{"compound": "tetragonal Y2SiTe", "space_group": "I41/amd, no. 141", "method": "PBEsol", "volume [Å^3/atom]": 26}
{"compound": "LuAuOSe", "space_group": "Cmme", "method": "r²SCAN", "heat of formation [eV atom⁻¹]": -2.0}
{"compound": "trigonal CsScS2O8", "space_group": "P-3m1, no. 164", "method": "r²SCAN+D3(BJ)-ATM", "remark": "doubtful", "directionally averaged hole effective mass (harmonic mean) [m₀]": 3.822}
{"compound": "L12 TiIr3", "space_group": "Pm-3m", "method": "r²SCAN", "density ρ [g/cm^3]": 18.16, "avg. NN distance rNN [Å]": 2.723, "cell length a [Å]": 3.851, "mean bond length between the Ir site and its 12 nearest neighbours [Å]": 2.723, "measured": "a = 3.85 Å (AuCu3 type)"}
{"compound": "Ge3Si7", "space_group": "Imm2", "system": "-0.5% uniaxial strain along [010]", "method": "r²SCAN", "lowest ω_opt(Γ) (< 0 if imaginary) [cm^-1]": 84.59}
{"compound": "hexagonal Ti3MoN4", "space_group": "P-6m2, no. 187", "system": "on the lattice of W3MoN4", "method": "LDA", "electronic DOS in a window of about ±0.2 eV centered on the Fermi energy [states/eV per atom]": 0.717}
{"compound": "wurtzite AlAs", "space_group": "P63mc", "method": "DD-RSH-CAM", "calculated minimum direct energy gap [eV]": 2.539, "measured": "AlAs (zincblende, F-43m): smallest direct gap 3.14 eV (300 K, transmission)"}
{"compound": "alpha-PbO2-type TiO2", "system": "+2.4% uniaxial strain along [010]", "method": "r²SCAN", "longest center-to-vertex distance in the Ti coordination polyhedron [Å]": 2.127, "avg. transverse strain εT [%]": -0.693}
{"compound": "trigonal ZrCo2P2", "space_group": "P-3m1, no. 164", "system": "at 1.5 GPa", "method": "mBEEF", "volume [Å^3/atom]": 14}
{"compound": "trigonal MgZn3Se4", "space_group": "P3m1, no. 156", "method": "PET-OMat-S (machine-learned potential)", "lowest ω_opt(Γ) (< 0 if imaginary) [cm^-1]": 40.52, "average κL at 300 K [W/mK]": 10.34, "lattice thermal conductivity κ⊥ (normal to c) at 300 K [W/mK]": 11.29, "c-axis lattice thermal conductivity at 300 K [W/mK]": 8.440, "mean κ_lat of the monoisotopic crystal at T = 300 K [W/mK]": 10.82}
{"compound": "Ruddlesden–Popper antiperovskite Li7O2Br3", "method": "r²SCAN", "cell length a [Å]": 3.931, "lattice parameter c [Å]": 21.61, "density ρ [g/cm^3]": 3.184, "avg. NN distance rNN [Å]": 2.145, "measured": "a = 4.035, c = 21.61 Å (diffraction)"}
{"compound": "monoclinic Sc2In3YN6", "space_group": "C2/m, no. 12", "method": "r²SCAN+D3(BJ)", "heat of formation [eV atom⁻¹]": -1.1}
{"compound": "MgCN2", "space_group": "P63/mmc", "method": "PBEsol", "remark": "without LO-TO splitting", "highest optical phonon frequency at Γ [cm^-1]": 2256}
{"compound": "trigonal GaAlWO6", "space_group": "P-31c, no. 163", "system": "on the lattice of InAlWO6", "method": "HSE06", "calculated band gap [eV]": 3.5}
{"compound": "CaAgAsO4", "space_group": "I-4", "method": "B1WC", "calculated band gap [eV]": 3.3}
{"compound": "monoclinic RbK2TlI4", "space_group": "P2/m, no. 10", "method": "SevenNet-l3i5 (machine-learned potential)", "heat of formation [eV atom⁻¹]": -1.4}
{"compound": "MnFeTe2", "space_group": "P-4m2", "method": "rVV10+SOC", "electronic DOS in a window of about ±0.2 eV centered on the Fermi energy [states/eV per atom]": 0.520, "max. atomic spin moment ms [μB]": 2.228, "largest single-atom μ_orb (magnitude) [μB]": 0.074}
{"compound": "cubic Ba2AlNbO6", "space_group": "Fm-3m, no. 225", "method": "r²SCAN+rVV10", "remark": "doubtful", "directionally averaged hole effective mass (harmonic mean) [m₀]": 1.223}
{"compound": "GaSF", "space_group": "R3m", "method": "HSE06+D3", "volume [Å^3/atom]": 19}
{"compound": "tetragonal CsNaMg2P2", "space_group": "P4mm, no. 99", "method": "LDA+SOC", "directionally averaged hole effective mass (harmonic mean) [m₀]": 0.675}
{"compound": "NbWVC3", "space_group": "Amm2", "method": "r²SCAN", "volume [Å^3/atom]": 10}
{"compound": "MgSc2Pd3", "space_group": "P4/mmm", "system": "+3.6% uniaxial strain along [110]", "method": "mBEEF", "remark": "doubtful", "electronic DOS in a window of about ±0.2 eV centered on the Fermi energy [states/eV per atom]": 0.468}
{"compound": "InGaAl2P4", "space_group": "Cm", "system": "-3% biaxial strain in the (001) plane", "method": "PBEsol", "remark": "without LO-TO splitting", "highest optical phonon frequency at Γ [cm^-1]": 462}
{"compound": "orthorhombic MoB2", "space_group": "Pmmn, no. 59", "method": "MACE-MPA-0 (machine-learned potential)", "volume [Å^3/atom]": 9, "measured": "MoB2 (P6/mmm): volume 8.14 Å³/atom (diffraction)"}